Calculations on matlockite-type SrClF with HSEsol yield a bulk modulus of 56 GPa. In the lab, it shows a bulk modulus of 61 GPa. Calculations on BaV2O6·H2O [P2_12_12_1, #19] with BLYP (remark: it relaxed far from the starting structure) yield a bulk modulus of 16 GPa. With SCAN, we obtain for zinc-blende InP [F-43m] a bulk modulus of 69 GPa. In the lab, InP (F-43m) shows a bulk modulus of 73 GPa. Calculations on rhodochrosite (MnCO3) [R-3c, #167] with PBEsol, Reuss's bound, as under hydrostatic pressure yield a bulk modulus of 103 GPa. As measured, it has a bulk modulus of 107 GPa (calcite structure, powder, 300 K, high-pressure energy-dispersive XRD). Calculations on BaTiSi3O9 [P-6c2, #188] with BEEF-vdW yield a bulk modulus of 107 GPa. In the lab, it shows a bulk modulus of 117.9 GPa (benitoite, low-pressure hexagonal, single crystal, single-crystal X-ray diffraction compression). With PBE+D3, we obtain for CaIrO3 [Cmcm] a bulk modulus of 169 GPa. Experimentally, it has a bulk modulus of 180.2 GPa (powder, in situ x-ray diffraction under pressure). Calculations on zinc-blende GaSb with LDA yield a bulk modulus of 56 GPa. In experiments on GaSb (F-43m), the bulk modulus is 56 GPa (polycrystal, 298 K). Calculations on V6O13 [C2/m, #12] with BLYP, Reuss's bound, as under hydrostatic pressure yield a bulk modulus of 113 GPa.